Computed values

Within r2SCAN+rVV10, Li2Ca2SiTe (Pmc21, orthorhombic) is found to have a K_0 of 36 GPa.
BaRuSi (P4/nmm, tetragonal) was studied in DFT (r2SCAN), where its ρ_calc equals 4.94 g/cm3, its cohesive energy (E_coh) equals 4.96 eV/atom and its DOS at the Fermi level equals 0.493 per eV per atom.
Al2Ti2Se4S3 (P-3m1, trigonal) was studied in vdW-DF3-opt2, where its calculated energy gap equals 0.00 eV.
Within DFT (r2SCAN), Ca3GeO5 (P4/ncc, tetragonal) is found to have a r2SCAN electronic dielectric constant of 3.23.
SrCe2O4 (P63/mmc, hexagonal) was studied in DFT (r2SCAN), where its largest local moment equals 0.86 μ_B, its spontaneous magnetization equals 0.00 T and its FM stabilisation energy against the most favourable competing order equals -2 meV per magnetic atom.
YBi2O4Cl (P4/mmm, tetragonal) was studied in r2SCAN+U, where its V/N equals 16.7 Å³ per atom. As measured, it has a volume of 16.46 Å³/atom (diffraction).
Within DFT (r2SCAN), MgZrRh2 (110) (P4/mmm, tetragonal) is found to have a surface energy per unit area of 1.77 J m⁻².
Within r2SCAN+D4, AlSiTe3 (0001) (P-31m, trigonal) is found to have a surface energy per unit area of 0.11 J m⁻².
Within r2SCANh, Cu15AuB16S32 (P-4) is found to have a ρ_calc of 4.30 g/cm3.
Within DFT (r2SCAN), Ru2NbO6 (C2/m, monoclinic) is found to have a calculated energy gap of 0.00 eV.
Within DFT (r2SCAN), double perovskite La2MgHfO6 is found to have a high-frequency dielectric constant of 4.33, a lowest Γ-point optical vibrational wavenumber of 82 cm^-1 and a maximum zone-center phonon frequency with LO-TO splitting of 693 cm^-1.
Within DFT (r2SCAN), ZnOsO4 (Cmmm, orthorhombic) is found to have a total magnetic moment per atom of 0.00 μB per atom.
The (0001) surface of TaNb8C3P5SBr (P3m1) was studied in r2SCAN+D4, where its surface energy per unit area equals 0.23 J m⁻².
Within DFT-PBEsol, NaScTe (I4/mmm, tetragonal) is found to have a formation energy per atom of -0.77 eV/atom.
Within DFT (r2SCAN), Ta3Co2Hg2 (001) (I4/mmm, tetragonal) is found to have a surface energy per unit area of 0.74 J m⁻².
Mg12CdZn2TcTe16 (I-42m, tetragonal) was studied in r2SCAN+rVV10 (remark: the magnetic order is undecided), where its largest local moment equals 3.53 μ_B, its spontaneous magnetization equals 0.06 T and its FM stabilisation energy against the most favourable competing order equals -1 meV per magnetic atom.
Within DFT (r2SCAN), SrCeGd11Cu3O24 (P1, triclinic) is found to have a ρ_calc of 7.58 g/cm3, a ΔE vs. competing phases of 51 meV atom⁻¹ and a cohesive energy (E_coh) of 6.34 eV/atom.
Sc2ON (I41/amd, tetragonal) was studied in DFT (r2SCAN), where its ρ_calc equals 4.46 g/cm3, its cohesive energy (E_coh) equals 6.68 eV/atom and its DOS at the Fermi level equals 0.256 per eV per atom.
Cu3MgCdIn3Si4S16 (P-4) was studied in derived from HSE06, and from the study of doping limits (r2SCAN, against HSE06's band edges), where its doping-limit window width equals 0.64 eV.
CuSc5Hf2Ta8O32 (21-2) (P2, monoclinic) was studied in DFT (r2SCAN), where its semi-local DFT ionization potential (IP) equals 4.79 eV and its E_vac − E_CBM (semilocal DFT) equals 3.23 eV.
Within DFT (r2SCAN), L21 ScCo2Ge (111) is found to have a work function Φ of 3.89 eV.
Co7Ge2 (Cmcm, orthorhombic) was studied in DFT (r2SCAN), where its formation energy per atom equals 0.05 eV/atom.
Within r2SCAN+rVV10, Zr2C (R-3m) (no spin) is found to have a formation energy per atom of -0.73 eV/atom.
Within r2SCAN+U+rVV10, Cu2V2O7 (Cmcm, orthorhombic) is found to have a K_0 of 76 GPa. Measurements on Cu2V2O7 (phase not stated) find a bulk modulus of 64 GPa.
As2S3 (I213, cubic) was studied in r2SCAN+rVV10, without spin-orbit coupling, averaged at 300 K, over all directions, where its mean hole effective mass m_h* equals 3.25 m₀.
Mg12TeS11 (Cmmm, orthorhombic) was studied in DFT (r2SCAN), where its formation energy per atom equals -1.59 eV/atom.
SmZnAsO (R-3m, rhombohedral) was studied in DFT (r2SCAN), where its V/N equals 18.2 Å³ per atom.
hexagonal Pd2Ge was studied in DFT (r2SCAN), where its shear modulus of elasticity equals 43 GPa and its Young's modulus E equals 119 GPa.
Within DFT (r2SCAN), Rb6BaBi4Hf4O18 (P2/m, monoclinic) is found to have a total magnetic moment per atom of 0.00 μB per atom.
Within r2SCANh, Cu16AuB15S32 (P-4) (remark: the magnetic order is undecided) is found to have a total magnetic moment per atom of 0.02 μB per atom.
Within DFT (r2SCAN), C40 WAl2 is found to have a formation energy per atom of -0.02 eV/atom.
Ba7Ca16GeBr48 (P31m, trigonal) was studied in r2SCAN0, where its total magnetic moment per atom equals 0.00 μB per atom.